Computed values

GFN1-xTB (tight binding) predicts that MgTi$_2$O$_4$ spinel (space group Fd$\bar{3}$m) ((111) biaxial strain, ε = -2.4%) has a V/N of 9.0 Å³ per atom.
SG4 gives ScTiCu2Si2 (space group P21/m) (remark: doubtful: it includes the strain energy of another functional's geometry) a ΔH$_f$ of -0.67 eV per atom.
GW (G₀W₀@r2SCAN) predicts that C$_7$H$_8$N$_4$S (space group P2$_1$) (under 1 GPa pressure) has a theoretical smallest valence-to-conduction band gap at the same k-point of 4.986 eV.
PET-OMat-S (machine-learned potential) predicts that Mn$_6$PtPd (space group Fm$\bar{3}$m) has a v$_L$ (polycrystal) of 4.121 km s⁻¹, a transverse acoustic velocity v$_T$ in polycrystalline form of 2.920 km s⁻¹ and an elastic Debye temperature θ$_D$ of 408.7 K.
HISS gives LiIrGe$_2$O$_6$ (space group R3) a theoretical E$_g$ of 3.16 eV.
r2SCAN50 gives MgBeMn$_2$Te$_4$ (space group Cm) a max. atomic spin moment m$_s$ of 4.654 μ_B.
DFT-r2SCAN predicts that V$_2$Sn$_3$Se$_{10}$ (space group P$\bar{3}$m1) (under 4 GPa pressure) has a magnetic moment of 0.15 Bohr magnetons per atom.
GW (G₀W₀@HSE06) predicts that Li$_2$CdTe$_2$ (space group P2$_1$/m) (under 1.5 GPa pressure) has a theoretical smallest valence-to-conduction band gap at the same k-point of 2.037 eV.
PET-OMAD-S (machine-learned potential) predicts that Sc$_5$As$_4$Se (space group I4/m) has a lowest zone-centre optic mode frequency (negative when imaginary) of 106.4 cm⁻¹.
evGW0@r2SCAN predicts that Ba$_3$ZrTi$_2$O$_9$ (space group P$\bar{3}$m1) has a theoretical E$_g$ of 4.05 eV.
HISS gives Sr$_2$Pd$_3$CuBi$_4$ (space group P$\bar{4}$m2) (-0.8% strain applied along the [100] axis) a DOS within ~0.2 eV of E$_F$ of 0.379 states/eV per atom, a total energy per atom referenced to zero strain of 0.134 meV/atom and an axial stress under uniaxial loading (tensile positive) of -0.237 GPa.
DFT-r2SCAN predicts that InVF$_6$ (space group Fm$\bar{3}$m) (at the lattice parameters of LuVF$_6$) (remark: doubtful: the average over energy may be far from the value at the Fermi level itself, and can even change the other way) has a DOS within ~0.2 eV of E$_F$ of 1.017 states/eV per atom.
WC gives CaSn$_2$S$_3$ (space group P$\bar{3}$m1) a V/N of 24.0 Å³ per atom.
RPA@r2SCAN gives MgIrLi2 (space group I4/mmm) a ΔH$_f$ of -0.08 eV per atom.
DFT-HSE06 gives Ga$_2$Al$_2$PSb$_3$ (space group C2) a theoretical E$_g$ of 1.44 eV.
DFT-HSE06 predicts that Cd2Sn2ZnSe5 (space group R3m) (at 4.5 GPa) has a theoretical E$_g$ of 0.00 eV.
DFT-PBEsol gives Ba$_6$MoWO$_{12}$ (space group R$\bar{3}$) ((10$\bar{1}$0) biaxial strain, ε = +2%) (remark: doubtful) an electron band mass of 1.62 m_0.
DFT-HSE06 predicts that Li$_2$BaSiSTeSe$_2$ (space group Cm) has a theoretical E$_g$ of 2.52 eV.
DFT-PBEsol predicts that CoIr$_2$Zn (space group P4mm) (remark: without LO-TO splitting) has a highest Γ-point phonon frequency of 252 cm⁻¹.
PBEsol+DMFT gives TaTiV$_2$Pd$_{12}$ (space group I4/mmm) a largest local d moment surviving at long times in the paramagnet of 2.254 μ_B and a maximum short-time (τ = 0) d-shell moment of 2.703 μ_B.
DFT-r2SCAN predicts that CuC₄N₆ (space group P4₂/mnm) (constrained to the MnC₄N₆ lattice) has a Hill-averaged shear modulus G$_H$ of 10.37 GPa, an E$_{Hill}$ of 25.73 GPa, a second-order elastic constant C$_{11}$ of 6.35 GPa, a second-order elastic constant C$_{12}$ of 4.27 GPa, a second-order elastic constant C$_{13}$ of 10.16 GPa and a second-order elastic constant C$_{33}$ of 189.8 GPa.
HSE06+D3 predicts that Kr (space group Im$\bar{3}$m) (under 1.5 GPa pressure) has a theoretical smallest valence-to-conduction band gap at the same k-point of 8.782 eV. When Kr (Fm-3m) at ambient pressure is measured, the band gap is 11.6 eV (exciton series limit in absorption and reflection).
DFT-r2SCAN predicts that Ge$_2$ZrSnO$_6$ (space group P4/mmm) has a median ħω of optical transitions of 4.820 eV.
rVV10 predicts that Ge$_{20}$H$_{46}$N$_2$O$_2$Zn$_2$ (space group P$\bar{1}$) has a lowest zone-centre optic mode frequency (negative when imaginary) of 23.53 cm⁻¹.